First-principles data

| Compound | Space group | System | Theory | Remark | Result | measured |
|---|---|---|---|---|---|---|
| CaAl2PbSi | P3m1 | - | PBE+D3(BJ) | doubtful: it includes the strain energy of another functional's geometry | enthalpy of formation -0.13 eV per atom | - |
| GaTe (gallium telluride) | - | two-dimensional structure, bilayer, 0° twist, Te atop Te | PBE0@PBE | - | electron affinity (EA) 3.39 eV | - |
| LaZn2 | P6/mmm | - | r2SCAN | - | volume per atom 22.9 Å3/atom | LaZn2 (Imma): volume = 23.00 Å³/atom (diffraction) |
| PdNiGeSi | Pmm2 | - | SevenNet-0 (machine-learned potential) | - | Debye temperature from elastic constants 242.9 K | - |
| FeRuSiP | Pm | 1 + 1 superlattice | PBEsol | - | density 7.366 g/cc; average nearest-neighbor distance ⟨dNN⟩ 2.286 angstrom; lattice parameter a 5.438 angstrom; b 2.945 angstrom; c lattice constant 6.082 angstrom; cell angle beta (conventional cell) 90.55 ° | - |
| ordered InTe0.5Se0.5 | - | two-dimensional structure, bilayer, 0° twist, Se atop Te | PBE | doubtful | electron affinity (EA) 4.14 eV | - |
| VWFe4Al2 | P4/mmm | m/n superlattice, m = 1, n = 1 | PET-OMat-S (machine-learned potential) | - | enthalpy of formation -0.34 eV per atom | - |
| ZnPbHg2S2Te2 | P3m1 | m/n superlattice, m = 3, n = 3 | PET-MAD-S 1.6 (machine-learned potential) | - | enthalpy of formation -0.34 eV per atom | - |
| ScAlO3 | Pm-3m | - | r2SCAN | - | volume per atom 9.4 Å3/atom | ScAlO3 (Pnma): volume = 9.30 Å³/atom (283 K, diffraction) |
| anatase hafnium oxide | - | - | LDA | - | density 8.632 g/cc; average nearest-neighbor distance ⟨dNN⟩ 2.034 angstrom; lattice parameter a 3.946 angstrom; c lattice constant 10.40 angstrom; average bond length from Hf to its 6 closest atoms 2.058 angstrom | HfO2 (phase not stated): density = 10.108 g/cm³ (X-ray diffraction) |
| Li2CuAgF4 | P-6m2 | m/n superlattice, m = 1, n = 1 | r2SCAN | doubtful: it includes the strain energy of another functional's geometry | enthalpy of formation -2.08 eV per atom | - |
| ordered Cd0.25Mg0.75Se0.5S0.5 | Cm | m/n superlattice, m = 1, n = 1 | PBEsol | - | directional harmonic mean hole mass ⟨1/mh*⟩⁻¹ 0.544 m₀ | - |